DFT results

We ran r²SCAN+rVV10 on an N atom (bonded to H, N and C) of gaseous 1,3-diisopropyltriazene (Htriaz) (isolated gas-phase molecule) and found that its N–H bond length is 1.02 Å, its bond distance R(N–N) is 1.34 Å and its N–C bond length is 1.46 Å.
When the gas-phase dissociative ionization e⁻ + Ru(EtCp)Et(CO)2 → RuEt(CO)2⁺ + EtCp + 2 e⁻ is calculated with r²SCAN-D4//ωB97X-D3(BJ) (remark: not checked against measurements), the E_th (thermochemical, 0 K) is 10.66 eV.
We ran transition-state theory on optB88-vdW//r²SCAN+rVV10 on the reaction O-H* + WF6 → O-WF5* + HF on OH-terminated disordered RuO2 layer on Ru(0001) at 3.8 OH/nm², modelling native ruthenium oxide (1.57 nm² supercell, gas pressure 10 Pa) (remark: r2SCAN+rVV10 missed its lab check on sticking probabilities; a lower path may exist; includes a rearrangement of the surface; its electronic state is in doubt; one patch of a glass that a learned potential made; other bonds change too; with estimated vibrations) and found that its log10 of net reaction events per site per second at 150 °C, disregarding competing reactions is 1.1, its log10 of net reaction events per site per second at 250 °C, disregarding competing reactions is 0.8, its log10 of net reaction events per site per second at 350 °C, disregarding competing reactions is 0.7 and its log10 of net reaction events per site per second at 450 °C, disregarding competing reactions is 0.6.
We ran rev-vdW-DF2 on the AlH(CH3)2Cl* + NiCl* → AlH(CH3)Cl* + Ni(CH3)Cl* step on the (110) surface of NiAl with mixed Al/Ni termination (remark: this method missed its lab check; the path may rise further; only an estimate, as no saddle converged) and found that its E_a relative to separately adsorbed reactants is 0.41 eV.
When an In atom (bonded to 6 O; 2.85 Å from the defect) at interstitial H (charge -1; as a hydroxyl; nearest metals Ga at 2.3 Å, Ga at 2.5 Å, In at 2.7 Å, In at 2.9 Å and Ga at 2.9 Å) in a-InGaZnO4 obtained at a quenching rate of 3 K ps⁻¹ is calculated with LAK on r²SCAN geometries (remark: such values missed their lab check, which had only other elements; a learned potential made the glass; it may ionize in a larger cell; metals trap two of the electrons, and in HSE06 such forms are almost never as stable as charge +1; includes a lasting rearrangement of the glass; the sign means little, as η is near 1), the indium-115 quadrupolar coupling C_Q is 210 MHz.
When an isolated slab with 6 metal-atom layers built from bulk ferroelectric Pca21 ZrO2 in the (101) orientation (polar axis [001], positive face: F⁻ added, negative face: O → F, 1 each per 37 Å²) is calculated with r²SCAN+rVV10 (remark: not checked against measurements), the (d_1,2 − d_bulk)/d_bulk for cation planes numbered from the +P face is -8.7 %, the (d_2,3 − d_bulk)/d_bulk for cation planes numbered from the +P face is 1.2 %, the (d_3,4 − d_bulk)/d_bulk for cation planes numbered from the +P face is -1.3 %, the (d_4,5 − d_bulk)/d_bulk for cation planes numbered from the +P face is 6.1 % and the (d_5,6 − d_bulk)/d_bulk for cation planes numbered from the +P face is -10.1 %.
When the gas-phase dissociative ionization e⁻ + IrCl2 → IrCl + Cl⁺ + 2 e⁻ is calculated with r²SCAN-D4//ωB97X-D3(BJ) (remark: not checked against measurements), the E_th (thermochemical, 0 K) is 17.21 eV.
We ran HSE06 on r²SCAN geometries on a Zn atom (neighbours O at 1.93, 1.94, 1.97 and 2.33 Å; nearest metal Zn at 2.59 Å; 2.06 Å from the defect) at an O vacancy (charge +1; the missing O was bonded to 1 Ga and 3 Zn; nearest metals Ga at 1.8 Å, Zn at 2.1 Å, Zn at 2.2 Å, Zn at 2.2 Å and In at 2.9 Å) in amorphous InGaZnO_x (In/Ga/Zn molar ratio 1/1/2) (remark: not checked against measurements; a learned potential made the glass; it may ionize in a larger cell; the isotropic part lacks core polarization; this form is never the stable one in HSE06) and found that its Fermi contact term a_iso for ⁶⁷Zn is 51.2 MHz, its smallest-magnitude principal value of the ⁶⁷Zn hyperfine tensor is 47.9 MHz, its intermediate-magnitude principal value of the ⁶⁷Zn hyperfine tensor is 48.5 MHz and its largest-magnitude ⁶⁷Zn A-tensor principal component is 57.1 MHz.
We ran DFT-PBEsol on the band of the umbrella of SiH3 bonded to Sn (one mode per cell) at the reacting site after the step SiH4(g) → SiH3* + H* (at the two atoms of one dimer (bare Si and bare Sn)) on clean Si(001)-(2×1) surface (2.4 nm² supercell) (remark: not checked against measurements; the product may have lower forms) and found that its per-cell infrared absorption intensity for light polarized normal to the surface is 140 km/mol.
When the reaction MoCl5 → MoCl4* + Cl* at a full inhibitor layer of 3-hexyne (bound by hexyne + H* → C6H11*; 2.7 per nm²) on amorphous MoO3 surface bearing 4.1 OH groups per square nanometer, a model of the native oxide on Mo metal (1.46 nm² supercell, gas pressure 10 Pa) is calculated with transition-state theory on HSE06-D3(BJ)//r²SCAN+rVV10 (remark: not checked against measurements; a product has no bond to the surface, and might desorb; a surface atom is drawn up, over an unknown barrier; an unconfirmed saddle; its electronic state is in doubt; may be too low, as electrons probably enter the slab's coarsely sampled conduction band; one patch of a glass that a learned potential made; with estimated vibrations), the log10(k_rev/s⁻¹) at 400 °C is 8.5.
We ran hybrid DFT (HSE06) on a vacancy on an outer site of S in free-standing monolayer TiS3 and found that its favored charge state with the Fermi energy at the gap centre is 0.00 e and its lone stable charge state is 0.00 e.
We ran r²SCAN+rVV10 on SiMe3(NMe2) adsorbed on Si0.5Ge0.5(100), with OH on each dimer's Si and H on its Ge, on alternate sides of the row (molecular adsorption, coverage 0.82 nm⁻²) (remark: one random arrangement of the alloy) and found that its O-H(surf)···N hydrogen bond length (shortest, H···N) is 1.64 Å, its largest change in Si-N bond length on adsorption is 0.032 Å, its largest change in C-N bond length on adsorption is 0.015 Å and its largest change in Si-C bond length on adsorption is -0.013 Å.
When B2 MgLu is calculated with DFT-PBEsol, the lattice parameter a is 3.678 Å. When it is measured, a = 3.727 Å (diffraction).
When the reaction MoHCp(CO)2* → MoCp(CO)2* + H* on Mo(110) is calculated with harmonic transition-state theory on RPBE//rev-vdW-DF2, the log10(k_f/s⁻¹) at 200 °C is 13.0, the log10(k_f/s⁻¹) at 300 °C is 13.1, the log10(k_f/s⁻¹) at 400 °C is 13.1 and the log10 of the reverse reaction rate per site in s⁻¹ at unit coverages and 300 °C is 9.3.
When P_O in alpha-alumina (No. 167) (uncharged defect with 1 unpaired spin, mean over directions) is calculated with PBEsol (partly with r²SCAN force constants) + T-matrix and Boltzmann transport (remark: the same calculation in r2SCAN missed its lab check; leaves out scattering by the defect's spin or reorientation), the defect concentration for a 10% reduction in lattice thermal conductivity at 300 K is 2.9e+19 cm⁻³ and the defect concentration for a 50% reduction in lattice thermal conductivity at 300 K is 4.6e+20 cm⁻³.
We ran r²SCAN-D4//ωB97X-D3(BJ) on the gas-phase ion-pair formation e⁻ + GeMe2(OMe)2 → GeMe(OMe)2⁺ + CH3⁻ + e⁻ (remark: not checked against measurements) and found that its E_th (thermochemical, 0 K) is 9.94 eV.
When the reaction O(surface) + 2 HBr(g) → 2 Br(surface) + H2O(g) on initially unmodified, bare monoclinic HfO2(-111) in which 5.3 O per square nanometre have each given way to 2 Br (surface unit cell of 1.31 nm²) is calculated with RPA@PBEsol//r²SCAN+rVV10 (remark: not checked against measurements; a rebuilt layer, which a real surface needn't reach), the ΔE_r averaged over coverage from 0 to this value is -0.82 eV.
When S substituting for Ni at the coincidence interface of NiAl(110) with bcc Ta(110) (1 solute per 0.70 nm², 2:3 surface unit cell match, twist angle 0°, Ta strain 0.1% and 0.1%) is calculated with RPBE (remark: the same calculation in r2SCAN missed its lab check; an idealized interface, with no sites tried inside the Ta; the conductor would break within itself first), the change in ideal work of separation per segregant atom, Rice-Wang thermodynamic model, segregant on the NiAl fracture surface (negative if embrittling) is -0.97 eV.
When Cp adsorbed on Al-terminated γ-TiAl(110) is calculated with r²SCAN+rVV10//rev-vdW-DF2 (remark: the same calculation in rev-vdW-DF2 missed its lab check; the slab's lower magnetic state isn't used), the formation energy w.r.t. CH4(g) + H2(g) is 6.08 eV.
We ran r²SCAN+rVV10 on the band of the rock of CH3 bonded to N (the 2nd highest in wavenumber of 4 such; one mode per cell) at the reacting site after the step SiMe3(NMe2) → SiMe3* + NMe2* on bare AlN(10-10) (0.9 nm² supercell) (remark: not checked against measurements; the product may have lower forms) and found that its per-cell infrared absorption intensity for light polarized normal to the surface is 0.8 km/mol.
We ran ωB97M-V/C-PCM//B3LYP-D4 on the aqueous cleavage of the Si-O bond of Si(OH)F2-OSiH3 (a cluster model of SiO2) by water (helped by F⁻) (3 further explicit waters, etchant at 1 mol/L, associative path) (remark: this method missed its lab check) and found that its ΔG_RC relative to isolated reactants (T = 25 °C) is 9.6 kJ/mol, its Gibbs energy of activation for TS1 measured from the separated reactants (Si-O formation and H transfer, 25 °C) is 34.9 kJ/mol, its Gibbs free energy change for forming the intermediate adduct from the separated reactants at 25 °C is 2.3 kJ/mol, its free energy of the second transition state (Si–O bond breaking and hydrogen transfer) with respect to the isolated reactants at 25 °C is 30.6 kJ/mol and its relative free energy of the product complex (PC) at 25 °C, with the sum of the isolated reactants set to zero is 2.4 kJ/mol.
When H atom loss from gaseous SnHCl2 to form SnCl2 is calculated with PBE0-D3(BJ)//ωB97X-D3(BJ) (remark: not checked against measurements), the bond dissociation energy at 0 K is 1.02 eV.
We ran B2GP-PLYP-D3(BJ)//ωB97X-D3(BJ) on gaseous GeH3(OSiMe3) (name: (trimethylsiloxy)germane) (remark: not checked against measurements; the ion is at best metastable) and found that its adiabatic electron affinity E_ea is -0.59 eV and its vertical detachment energy of the anion is 1.48 eV.
When a lone hydrogen adatom on monolayer MoS2 is calculated with transition-state theory on PBEsol with r²SCAN+rVV10's prefactor (remark: the same calculation in r2SCAN+rVV10 missed its lab check on barriers), the rate constant k_hop(25 °C) per path, easiest direction is 7.3e+10 s⁻¹, the rate constant k_hop(100 °C) per path, easiest direction is 2.1e+11 s⁻¹, the rate constant k_hop(250 °C) per path, easiest direction is 7.7e+11 s⁻¹ and the rate constant k_hop(400 °C) per path, easiest direction is 1.6e+12 s⁻¹.